Calculated properties

Ga5AlN6 [P31m, No. 157] | DFT-PBE (remark: doubtful: it includes the strain energy of another functional's geometry) | E_f: -0.53 eV/atom
Ho2Mn4Si5 [Ibam] | DFT-PBE | E_f: -0.46 eV/atom
Hf3V2Al3 [P63/mcm] | MACE-MPA-0 (machine-learned potential) | E_f: -0.28 eV/atom
AlTaO4 [Cmc21, No. 36] | DFT-PBEsol | E_f: -2.76 eV/atom
IrBiS [Pmn21] | DFT-PBE (remark: doubtful: it includes the strain energy of another functional's geometry) | E_f: -0.17 eV/atom
V2Mo2Ge3Si5 [Amm2] | DFT-r2SCAN | E_f: -0.27 eV/atom
SiSe2 [Pa-3, No. 205] | rev-vdW-DF2 | E_f: -0.02 eV/atom [experimental value: SiSe2 (phase not stated): formation enthalpy -177.6 kJ/mol, or -0.6136 eV/atom (single crystal, 298.15 K, fluorine combustion calorimetry)]
SnC [P63mc, No. 186], initially P63mc, polymorph 2 | DFT-PBE | E_f: 0.75 eV/atom
Mg2SbTe2 [P63/mmc] | PET-OMat-S (machine-learned potential) (remark: doubtful: it includes the strain energy of another functional's geometry) | E_f: -0.27 eV/atom
Cd5Pb3Te8 [Cm, No. 8] | DFT-PBE | E_f: -0.37 eV/atom
ScOBiS2 [P4/nmm] | MACE-MPA-0+D3(BJ) (machine-learned potential) | E_f: -1.73 eV/atom
Zr3TiSe8 [Amm2] | DFT-PBE | E_f: -1.18 eV/atom
Sr2NbAuO6 [Fm-3m, No. 225] | DFT-PBE | E_f: -2.08 eV/atom
KScTi2O6 [Amm2, No. 38] | DFT-PBE (remark: doubtful: it includes the strain energy of another functional's geometry) | E_f: -2.86 eV/atom
Mg2HgZnSe4 [P4mm, No. 99] | MACE-MPA-0 (machine-learned potential) (remark: doubtful: it relaxed to a cell whose proportions differ from the given one's by over 8%) | E_f: -0.73 eV/atom
YSi2TaO8 [I-4m2, No. 119] | r2SCAN+rVV10 (remark: doubtful: it includes the strain energy of another functional's geometry) | E_f: -3.31 eV/atom
Ti2SiO6 [C222, No. 21] | DFT-PBEsol | E_f: -2.98 eV/atom
SrSn2Si2 [P-3m1, No. 164] | DFT-r2SCAN (remark: doubtful: it includes the strain energy of another functional's geometry) | E_f: -0.10 eV/atom
vacancy-ordered double perovskite Rb2SnCl6 | BLYP | E_f: -1.63 eV/atom [experimental value: formation enthalpy -1529 kJ/mol, or -1.761 eV/atom (powder, 298 K, solution calorimetry)]
TaZrTe4 [P2/m, No. 10] | rVV10 | E_f: -0.53 eV/atom
spinel CdIn2O4 [Fd-3m] | SCAN (remark: doubtful: it includes the strain energy of another functional's geometry) | E_f: -1.70 eV/atom
Ba2ZrRuO6 [Fm-3m, No. 225] | DFT-PBE | E_f: -2.55 eV/atom
HfZrTi2Te8 [P2/m, No. 10] | PBE+D3(BJ) | E_f: -0.77 eV/atom
HgZnGaP2 [P2/m] | PET-OMat-S (machine-learned potential) | E_f: 0.11 eV/atom
Cd3Zn3S5Te [P3m1, No. 156] | DFT-r2SCAN | E_f: -0.78 eV/atom
Li2TaNbO6 [P4/mmm] | DFT-PBE (remark: doubtful: it includes the strain energy of another functional's geometry) | E_f: -2.52 eV/atom
Hf2NbTi5Si8 [Pmm2, No. 25] | DFT-PBEsol | E_f: -0.56 eV/atom
VNbO4, two-dimensional crystal | DFT (LDA) | E_f: -2.49 eV/atom
Rb2SeBr6 [Fm-3m, No. 225] | PET-OMAD-S (machine-learned potential) | E_f: -1.07 eV/atom
Zr3V2MnB6 [Immm, No. 71] | DFT-PBE | E_f: -0.23 eV/atom
Ta3W3C4 [P3m1, No. 156] | MACE-MPA-0 (machine-learned potential) | E_f: -0.26 eV/atom
Sc2InN3 [P-3m1, No. 164] | PW91 | E_f: -1.40 eV/atom